Calculated properties

Calculations on GaAlO3 (space group R-3) (at 3 GPa) with PBEsol yield a volume of 9.0 Å³ per atom.
With MACE-MPA-0+D3(BJ) (machine-learned potential), we obtain for the magnesium cadmium zinc oxide MgCdZnO3 (space group P2_1) (ε_biax = +1.5% in the (001) plane) an energy relative to the unstrained cell of 2.270 meV/atom and a mean in-plane stress, positive in tension of 1.700 GPa.
With PBE, we obtain for the Cs-Rb compound Cs3Rb (space group Fm-3m) ((111) in-plane biaxial strain of +2%, no out-of-plane cell relaxation) a density of states within about 0.2 eV of the Fermi level of 1.095 states/eV per atom and a mean Fermi velocity of 4.557 10⁵ m/s.
With LDA, we obtain for LaBeSbO (space group P4/nmm) a hole mass (harmonic mean over directions) of 0.273 m_e.
With PBE+D3(BJ), we obtain for GeSiO4 (space group Cmmm) (shear strain of +3.38% between the [001] and [100] directions) (remark: without LO-TO splitting) a highest zone-center phonon frequency of 860 cm⁻¹.
Calculations on Y2O2Se (space group P-3m1) with PBE yield a lowest optical phonon at the zone centre (negative if imaginary) of 133.4 cm⁻¹ and a mean electronic relative permittivity of 5.540.
With PET-OMat-S (machine-learned potential), we obtain for Tl2Cu2Cl3Br3 (space group Cm) a volume of 28.1 Å³ per atom.
Calculations on the tin germanide SnGe7 (space group P-43m) (lattice fixed to that of SnSi7) with PBE yield a bulk modulus of 100 GPa.
With PET-OMat-S (machine-learned potential), we obtain for the Pb-Bi compound PbBi (space group Fm-3m) a longitudinal speed of sound in a polycrystal of 2.510 km/s, a transverse speed of sound in a polycrystal of 1.179 km/s and an elastic Debye temperature of 121.4 K.
With PBEsol, we obtain for the yttrium scandium indium nitride Y2Sc3In2N7 (space group R3m) (ε_biax = +1% in the (0001) plane) a lattice constant a of 3.330 Å, a lattice constant c of 55.26 Å, a density of 6.010 g/cm³, a mean distance to the nearest neighbour of 2.306 Å, a shortest distance from In to its first shell of neighbours of 2.336 Å and a longest distance from In to its first shell of neighbours of 2.353 Å.
With r2SCAN, we obtain for the vanadium niobium oxide VNbO4 (space group I-4m2) a density of states within about 0.2 eV of the Fermi level of 0.290 states/eV per atom, a spin polarisation near the Fermi level of 84.13 % and a largest spin moment on one atom of 1.457 μB.
Calculations on chalcopyrite AgGaS2 (space group I-42d) (+3% biaxial strain in the (001) plane) with PBE0@PBE yield a calculated band gap of 2.65 eV. In experiments on unstrained AgGaS2 (I-42d), the band gap is 2.73 eV.
With LDA, we obtain for In4AlGaSe3S3 (space group Cm) ((001) in-plane biaxial strain of +2%, no out-of-plane cell relaxation) a hole mass (harmonic mean over directions) of 0.397 m_e.
Calculations on the hafnium zirconium titanium oxide HfZrTi2O8 (space group P2) (uniaxial strain ε = +0.5% along [010]) with r2SCAN yield a longest distance from Zr to its first shell of neighbours of 2.165 Å.
With PBE+D3(BJ), we obtain for Re2Mo2S3Te5 (space group Pm) a calculated band gap of 0.00 eV.
Calculations on B2 AuZn with r2SCAN+rVV10 (remark: without LO-TO splitting) yield a highest zone-center phonon frequency of 146 cm⁻¹.
With optB88-vdW, we obtain for PbSiP2 (space group P3m1) (ε_biax = -0.5% in the (0001) plane) (remark: doubtful: the gap is so narrow that the bands may be crossed or inverted) a calculated smallest direct gap of 0.915 eV.
Calculations on CdZnSSe (space group P3m1) with PET-MAD-S 1.6 (machine-learned potential) yield a bulk modulus of 60 GPa.
Calculations on a sheet of GaSe (+1.5% uniaxial strain along a shortest lattice vector) with HSE06@PBE yield a calculated smallest direct gap of 2.743 eV.
With r2SCAN+D3(BJ)+SOC, we obtain for the thorium antimonide Th5Sb3 (space group P6_3/mcm) a calculated band gap of 0.00 eV.
With PBEsol, we obtain for Ba2LaSbO6 (space group C2/m) (at 12 GPa) a longest distance from La to its first shell of neighbours of 2.283 Å and a change in volume of -7.598 %.
With PBEsol, we obtain for zinc blende ZnS (ε_biax = +0.5% in the (111) plane) a volume of 19.3 Å³ per atom. As measured, unstrained ZnS (F-43m) has a volume of 20.51 Å³/atom (diffraction).
Calculations on the tantalum manganese silicide TaMnSi (space group P-62m) with PET-OMat-S (machine-learned potential) yield an elastic constant C44 of 156.6 GPa, a Poisson's ratio (Hill average) of 0.237, a longitudinal speed of sound in a polycrystal of 5.690 km/s, a transverse speed of sound in a polycrystal of 3.342 km/s and an elastic Debye temperature of 460.1 K.
Calculations on the Ru-Co-Ni-Al compound RuCoNiAl6 (space group P3m1) (lattice fixed to that of RuCoNiSi6) with PBEsol yield a density of states within about 0.2 eV of the Fermi level of 0.446 states/eV per atom.